MnSn2 (manganese distannide) (P4/mmm) was studied in r²SCAN (remark: not the ground state; doubtful), where its mean atomic volume equals 24.0 A^3/atom. In experiments on MnSn2 (I4/mcm), the volume is 19.94 Å³/atom (157 K, diffraction).
SnTi2Ba2O8 (C2/m) was studied in rigid-ion Morse (force field) (remark: without LO-TO splitting), where its highest phonon wavenumber at q = 0 (without LO–TO splitting) equals 778 cm⁻¹.
Pb5MgSe6 (R32) was studied in LAK, where its formation energy per atom equals -0.71 eV atom⁻¹.
Within PBEsol, W2Hf2N3 (Imm2) (-1% biaxial strain in the (010) plane) is found to have a calculated band gap of 0.00 eV.
Within LDA, 1T-palladium diselenide is found to have a density of states within about 0.2 eV of the Fermi energy of 0.404 states/eV per atom and a Fermi-surface average of vF of 5.784 10⁵ m/s.
Within PBEsol, Mn3P4 (Immm) is found to have a density of states within about 0.2 eV of the Fermi energy of 0.586 states/eV per atom, a degree of spin polarisation around EF of -0.71 % and a highest spin moment of any atom of 3.413 Bohr magnetons.
Bi2LaIn2Ag (P-3m1) was studied in vdW-DF-C09, where its mean atomic volume equals 27.0 A^3/atom.
Within PBEsol, Mg5Ni3O8 (R-3m) (spins 120° order) is found to have an average nearest-neighbor distance of 2.084 Å.
Within TM, Rh2YB2C (I4/mmm) is found to have a mean atomic volume of 12.2 A^3/atom.
Within rVV10, HfSn3SSe7 (Cm) is found to have a formation energy per atom of -0.56 eV atom⁻¹.
Within TM, AlAu2Y (Fm-3m) is found to have a calculated band gap of 0.00 eV.
Within HSE06+D3, SiCl3 (R-3) (-2.4% biaxial strain in the (0001) plane) is found to have a cell length a of 6.260 Å, a unit-cell edge length c of 21.36 Å, a crystal density of 1.848 g/cm3, an average nearest-neighbor distance of 2.026 Å, a distance from chlorine to the closest atom in its first coordination shell of 2.026 Å and a longest Cl–neighbour distance in the first coordination sphere of 2.026 Å.
Hf5C4O (R-3m) (-3% uniaxial strain along [11-20]) was studied in r²SCAN, where its density of states within about 0.2 eV of the Fermi energy equals 0.269 states/eV per atom, its strain energy equals 15.74 meV per atom and its uniaxial normal stress (compression negative) equals -13.73 GPa.
Zn4MgSSe4 (I-4m2) (on the lattice of CdZn4SSe4) was studied in PBEsol, where its C13 equals 48.00 GPa, its C33 equals 82.92 GPa, its C44 equals 32.91 GPa, its VRH Poisson's ratio equals 0.312, its polycrystalline P-wave velocity equals 4.492 km s⁻¹ and its isotropic aggregate VS equals 2.350 km s⁻¹.
YSc2Au3 (P4/mmm) was studied in r²SCAN, where its mean atomic volume equals 20.6 A^3/atom.
Within PBEsol, BiO2 (bismuth tetroxide) (I41/amd) is found to have a mean atomic volume of 17.5 A^3/atom. In experiments on BiO2 (P21/m), the volume is 23.80 Å³/atom (298 K, diffraction).
Within OFR2, Mn2VGe (P4/mmm) (+2.4% biaxial strain in the (100) plane) (remark: doubtful) is found to have a mean atomic volume of 12.0 A^3/atom.
Within PET-OMat-S (machine-learned potential), TiZr2MoN2 (Amm2) is found to have a B0 of 198 GPa.
Within PBEsol, Y5C (R-3m) (+1.2% uniaxial strain along [1-100]) is found to have a mean atomic volume of 26.9 A^3/atom.
Within HLE17, SnGa2MgN4 (Pmm2) (remark: doubtful) is found to have a direction-averaged hole mass mh (harmonic mean) of 1.401 m₀.
Within r2SCAN+rVV10, SiMnSe4 (C2/m) is found to have a density of states within about 0.2 eV of the Fermi energy of 0.129 states/eV per atom, a degree of spin polarisation around EF of 22.70 % and a highest spin moment of any atom of 3.251 Bohr magnetons.
Within r²SCAN, CaV2O6 (calcium metavanadate) (C2/m) (-1.5% uniaxial strain along [010]) (remark: doubtful) is found to have a direction-averaged hole mass mh (harmonic mean) of 3.741 m₀.
Within r²SCAN, MoSrF6 (R-3m) is found to have a mean atomic volume of 13.6 A^3/atom.
Within HSE06, Cu4Al3 (R3) is found to have a formation energy per atom of -0.14 eV atom⁻¹.
MnK2GeF6 (R-3) (spins up-up-down) was studied in PBEsol, where its highest spin moment of any atom equals 4.501 Bohr magnetons and its relative total energy (ferromagnetic start = 0) equals -4.128 meV per Mn atom.
Within HSE06, TiCr5Ga2 (P-4m2) is found to have a density of states within about 0.2 eV of the Fermi energy of 0.347 states/eV per atom.
Pb2SeS (P-4m2) was studied in SCAN+rVV10, where its mean atomic volume equals 37.1 A^3/atom.
Within rVV10, GaFeMnV (F-43m) (+3.6% uniaxial strain along [111]) is found to have an orbital moment m_orb of the most strongly magnetic element of 0.032 Bohr magnetons, a strain energy of 14.38 meV per atom and a uniaxial normal stress (compression negative) of 10.08 GPa.
Within PBEsol, ZnPd3Y2Si4 (P-4m2) (+2% biaxial strain in the (001) plane) is found to have a calculated band gap of 0.00 eV.
HfS2 (hafnium disulphide) (P-6m2) was studied in rev-vdW-DF2, where its mean atomic volume equals 22.5 A^3/atom.
Ag3AuCd2O8 (P-1) (-2.4% biaxial strain in the (010) plane) was studied in PET-OMAD-S (machine-learned potential), where its strain energy equals 7.876 meV per atom and its mean in-plane stress σ∥ (positive = tensile) equals -4.354 GPa.
Within r²SCAN, SbAlB2P4 (P3m1) is found to have a crystal density of 3.531 g/cm3, an average nearest-neighbor distance of 2.145 Å, a cell length a of 3.360 Å, a unit-cell edge length c of 14.16 Å and a mean distance between the antimony site and the 4 closest atoms of 2.753 Å.